## fergusonite YNbO4 in C2/c, -0.8% uniaxial strain along [100]
MACE-MPA-0+D3(BJ) (machine-learned potential) results
energy relative to the unstrained cell: 0.394 meV/atom
uniaxial stress, positive in tension: -1.276 GPa

## PdRb₂C₂ in P3̄m1
PBEsol results
remark: doubtful
hole mass (harmonic mean over directions): 0.667 m_e

## GaAlO3 in R3c
GW (G₀W₀@PBE) results
calculated smallest direct gap: 6.244 eV
experiment: GaAlO3 (alloy, R-3c): band gap 6.45 eV (film, XPS energy-loss onset)

## GeS, sheet
PBE+D3(BJ) results
ionization energy: 4.81 eV

## NbVGa6 in C2/m
PET-MAD-S 1.6 (machine-learned potential) results
shear modulus (Hill average): 75.97 GPa
Young's modulus (Hill average): 187.0 GPa

## Cd₂I₃Cl in R3̄m, -0.8% biaxial strain parallel to (0001)
PBE+D3(BJ) results
remark: without LO-TO splitting
highest zone-center phonon frequency: 179 cm-1

## Al5BN6 in R3
PBE results
calculated band gap: 4.47 eV

## luberoite (Pt₅Se₄), -3% biaxial strain parallel to (001)
GFN1-xTB (tight binding) results
volume: 19.0 Å³/atom
experiment: unstrained Pt5Se4 (P21/c): volume 18.35 Å³/atom (diffraction)

## Hg₄K₃CsSb₄ in P2/m, ε_[100] = +4.5%, uniaxial
PBE results
lattice constant a: 8.895 Å
lattice constant b: 4.811 Å
lattice constant c: 10.87 Å
density: 5.494 g/cm³
mean distance to the nearest neighbour: 3.203 Å
shortest distance from Hg to its first shell of neighbours: 2.865 Å

## LiBiO2 in P63/mmc
PBE results
calculated band gap: 0.66 eV

## PtIrTi₂Si₄ in Pm, -1.5% biaxial strain parallel to (100)
LDA results
volume: 13.6 Å³/atom

## O3-NaCoO2 in R-3m, -4.5% uniaxial strain along [0001], other dimensions held
PBEsol results
remark: without LO-TO splitting
highest zone-center phonon frequency: 600 cm-1
experiment: unstrained NaCoO2 (R-3m): highest zone-centre phonon 586 cm⁻¹ (powder, Raman scattering)